DFT results

revTPSS run on AuCu I, [001] axis strained uniaxially by -2.4% finished: volume = 14.1 Å³/atom [measured: unstrained AuCu (P4/mmm): volume 14.39 Å³/atom (diffraction)]
PBEsol run on BaTiO3 (P21/m) finished: volume = 17.5 Å³/atom [measured: BaTiO3 (R3m): volume 12.83 Å³/atom (diffraction)]
r2SCAN+D3(BJ)-ATM run on NaP3 (I4/mcm) finished: volume = 24.8 Å³/atom
PBE0 run on RbKNaBi (F-43m) finished: volume = 36.5 Å³/atom
PET-OMat-S (machine-learned potential) run on Al4P3As (P-4m2), -0.8% uniaxial strain along [100] finished: volume = 21.4 Å³/atom
PBEsol run on K2Li2SSe (P4mm) finished: volume = 22.4 Å³/atom
MACE-MPA-0+D3(BJ) (machine-learned potential) run on ZrSn2S6 (R-3) finished: volume = 22.3 Å³/atom
PBEsol run on Ga3BP3Sb (Amm2) finished: volume = 19.5 Å³/atom
r2SCAN+SOC run on PdSnBi2 (Cmmm) finished: volume = 27.5 Å³/atom
PBEsol run on Cs2SeCl4Br2 (I4/mmm), -3% (001) biaxial strain finished: volume = 30.3 Å³/atom
r2SCAN+D3(BJ) run on TaZr2S6 (P-3m1) finished: volume = 21.5 Å³/atom
SevenNet-l3i5 (machine-learned potential) run on Cu2SiS3 (Cmc21), -1% uniaxial strain along [100] finished: volume = 17.7 Å³/atom
MACE-MPA-0 (machine-learned potential) run on MnNiCu (I4mm) finished: volume = 12.4 Å³/atom
BEEF-vdW run on Ti2Au2Cu2InAl (P-4m2) finished: volume = 16.5 Å³/atom
SevenNet-l3i5 (machine-learned potential) run on CaMnF6 (R-3) finished: volume = 16.7 Å³/atom
HSE06 run on ordered Mg0.25Zn0.75Se (R3m) finished: volume = 23.9 Å³/atom
r2SCAN+rVV10 run on Pb4SSe2Te (R3m), at 6 GPa finished: volume = 26.8 Å³/atom
r2SCAN run on Sc3Ga2N5 (C2/m) finished: volume = 10.6 Å³/atom
PBEsol run on Ge7S2Se2Te3 (R-3m) finished: volume = 22.5 Å³/atom
PBEsol run on ScAgSe2 (P-421m) finished: volume = 20.9 Å³/atom
r2SCAN run on Zn4SeS2Te (I-4), -1% biaxial strain in the (100) plane finished: volume = 22.2 Å³/atom
r2SCAN run on NiAs-type TiS, -1.6% (10-10) biaxial strain finished: volume = 14.6 Å³/atom [measured: unstrained TiS (P63/mmc): volume 15.18 Å³/atom (diffraction)]
PBEsol run on NbNi3Si4 (R3) finished: volume = 12.5 Å³/atom
PET-OMat-S (machine-learned potential) run on Ni2In-type MnCoGe, +0.8% (10-10) biaxial strain finished: volume = 12.4 Å³/atom